Calculated properties

compound; symmetry; system; experiment; method; remark; result
GaInSe2; No. 160; using the InGaS2 cell parameters; -; PBE0@PBE; -; computed band gap Eg 1.94 eV
NbTaNa2N4; No. 12; -; -; PET-OMat-S (machine-learned potential); without LO-TO splitting; highest-frequency Γ mode without LO–TO splitting 665 cm⁻¹
Mn2Ti; No. 194; using the HfMn2 cell parameters; -; LDA; -; "average distance from each atom to its closest neighbor 2.496 Å; mean Ti-site bond distance (CN = 16) 2.846 Å"
LiAuSb; P42/mmc; -; -; GGA-PBE; doubtful: it includes the strain energy of another functional's geometry; energy relative to the F-43m ordering 32.83 meV per atom
Nb3Hf5C8; No. 123; -; -; PET-MAD-S 1.6 (machine-learned potential); -; average volume per atom 12.0 Å³ per atom
GaIn3P4; No. 215; -; -; GGA-PBEsol; -; "ρ 4.658 g/cm^3; average distance from each atom to its closest neighbor 2.443 Å"
SnZrSr2O6; No. 12; biaxial ε∥ = +0.75%, (001) plane; -; rigid-ion Morse (force field); -; average volume per atom 13.9 Å³ per atom
Ga2NSb; No. 115; -; -; LDA; doubtful; density of states within about 0.2 eV of the Fermi energy 0.336 states/eV per atom
B20 RuGe; P213; -; band gap 0.15 eV (B20 cubic, ceramic, electrical resistivity); B3LYP; doubtful: the step to a band edge, which was taken from another method's bands, may not hold here; computed minimum direct band gap 1.094 eV
wurtzite MgTe; P63mc; -0.75% biaxial strain in the (0001) plane; -; GGA-PBE; -; lowest zone-centre optic mode frequency (negative when imaginary) 38.69 cm⁻¹
Mg2SSe; No. 115; uniaxial [001] strain of +1.6%; -; LDA; -; "E_strain 0.506 meV per atom; σ (uniaxial, tension positive) 0.432 GPa"
GaAl2In3P3As3; No. 8; uniaxial [001] strain of -1%; -; GGA-PBE; -; average volume per atom 25.0 Å³ per atom